{"formula": "chalcopyrite copper aluminum sulfide", "case": "[001] axis strained uniaxially by +1%", "xc": "GGA-PBEsol", "computed min. direct gap [eV]": 1.727, "measured": "unstrained CuAlS2 (chalcopyrite, I-42d): band gap 3.49 eV (300 K, direct, electroreflectance)"}
{"formula": "S2Se4TiZr2", "sg": "P3m1", "xc": "rVV10", "remark": "doubtful: the gap is so narrow that the bands may be crossed or inverted", "computed min. direct gap [eV]": 0.118}
{"formula": "CdAg2TiS4", "sg": "I-4", "case": "on the lattice of MgAg2TiS4", "xc": "RS-DDH+SOC", "computed min. direct gap [eV]": 2.497}
{"formula": "GaIn5S3Se3", "sg": "P3m1", "case": "+0.75% (0001) biaxial strain", "xc": "B1WC", "computed min. direct gap [eV]": 1.238}
{"formula": "GeFBr", "sg": "Pmn21", "xc": "HSE", "computed min. direct gap [eV]": 4.136}
{"formula": "Ba2O6PbSn", "sg": "C2/m", "case": "[100] axis strained uniaxially by -1%", "xc": "LMBJ", "computed min. direct gap [eV]": 1.449}
{"formula": "AlB7N8", "sg": "P3m1", "case": "+1% biaxial strain in the (0001) plane", "xc": "optB88-vdW", "computed min. direct gap [eV]": 4.979}
{"formula": "As3B4GaPSb", "sg": "P1", "case": "[100] axis strained uniaxially by -2.4%", "xc": "HSE", "computed min. direct gap [eV]": 2.577}
{"formula": "Sc2AlGaN4", "sg": "C2/m", "case": "-1.2% biaxial strain in the (001) plane", "xc": "HSE", "computed min. direct gap [eV]": 2.871}
{"formula": "KLiTe", "sg": "P-6m2", "xc": "QSGW", "computed min. direct gap [eV]": 4.225}
{"formula": "AsB4PSb2", "sg": "Pmm2", "case": "under an applied pressure of 6 GPa", "xc": "HSE", "computed min. direct gap [eV]": 0.869}
{"formula": "AsAu2O8P", "sg": "C2", "case": "[010] axis strained uniaxially by +3.6%", "xc": "r²SCAN", "remark": "doubtful: two programs disagree under PBEsol", "computed min. direct gap [eV]": 2.302}
{"formula": "Rb2AuAs", "sg": "Cmcm", "case": "on the lattice of Cs2AuAs", "xc": "AK13", "computed min. direct gap [eV]": 2.175}
{"formula": "Al5As3Sb2", "sg": "R3m", "case": "constrained to the Ga5As3Sb2 lattice", "xc": "HSE", "computed min. direct gap [eV]": 1.371}
{"formula": "gallium sesquisulfide (Ga2S3)", "sg": "Pbcn", "xc": "vdW-DF-C09", "computed min. direct gap [eV]": 0.739, "measured": "Ga2S3 (Cc): band gap 3.2 eV"}
{"formula": "antiperovskite Ca3OSn", "sg": "Pm-3m", "case": "+0.75% (111) biaxial strain", "xc": "B1WC", "computed min. direct gap [eV]": 0.596, "strain energy per atom [meV/atom]": 0.918, "mean biaxial stress (tension positive) [GPa]": 1.122}
{"formula": "CsNbCl6", "sg": "R-3", "case": "at 4 GPa", "xc": "HSE", "computed min. direct gap [eV]": 3.425}
{"formula": "magnesia (MgO)", "sg": "Fm-3m", "case": "[001] axis strained uniaxially by -2%", "xc": "GW (G₀W₀@HSE06)", "computed min. direct gap [eV]": 8.288, "measured": "unstrained MgO (Fm-3m): band gap 7.8 eV"}
{"formula": "cinnabar (mercuric sulfide)", "sg": "P3221", "case": "+3% biaxial strain parallel to (0001), zero out-of-plane strain", "xc": "DFT-LDA", "computed min. direct gap [eV]": 1.507, "measured": "unstrained HgS (cinnabar (alpha), P3121): band gap 2.1 eV (direct)"}
{"formula": "AlAsGaSb", "sg": "R3m", "case": "[11-20]–[0001] shear strain: +3%", "xc": "r²SCAN", "remark": "doubtful: the gap is so narrow that the bands may be crossed or inverted", "computed min. direct gap [eV]": 0.079}
{"formula": "GaSbSr", "sg": "P3m1", "xc": "HSE", "computed min. direct gap [eV]": 0.791}
{"formula": "ScAgMo2O8", "sg": "I-4m2", "case": "at 7.5 GPa", "xc": "r²SCAN", "computed min. direct gap [eV]": 1.115}
{"formula": "S3Se3TiZr2", "sg": "P1", "xc": "HISS", "computed min. direct gap [eV]": 1.943}
{"formula": "Rb2KIrO6", "sg": "Fm-3m", "xc": "vdW-DF-cx", "computed min. direct gap [eV]": 0.409}
{"formula": "Al3GaP3Sb", "sg": "Amm2", "case": "constrained to the GaAl3P3As lattice", "xc": "HSE", "computed min. direct gap [eV]": 0.955}
{"formula": "BaIn2PbO6", "sg": "R-3", "xc": "HISS", "computed min. direct gap [eV]": 4.252, "G_VRH [GPa]": 43.28, "polycrystalline Young's modulus (Hill) [GPa]": 112.7, "elastic stiffness c11 [GPa]": 220.7, "elastic stiffness c12 [GPa]": 87.98, "elastic stiffness c13 [GPa]": 38.74}
{"formula": "silver aluminum diselenide (AgAlSe2)", "sg": "P-4m2", "xc": "DFT-LDA", "computed min. direct gap [eV]": 0.553, "measured": "AgAlSe2 (I-42d): band gap 2.7 eV (powder, diffuse reflectance)"}
{"formula": "caesium tellurate (Cs2TeO4)", "sg": "I4/mmm", "xc": "r2SCAN0", "computed min. direct gap [eV]": 4.463}
{"formula": "Al5P4As", "sg": "I-4m2", "case": "at 4 GPa", "xc": "DD-RSH-CAM", "computed min. direct gap [eV]": 2.470}
{"formula": "Mg2PbSnTe4", "sg": "P2/m", "xc": "HSE", "computed min. direct gap [eV]": 0.298}
{"formula": "HgZn2S3", "sg": "P63mc", "xc": "GLLB-SC", "computed min. direct gap [eV]": 1.705}
{"formula": "Ca2N4TiZr", "sg": "P2/m", "case": "under an applied pressure of 4 GPa", "xc": "HISS", "computed min. direct gap [eV]": 1.550}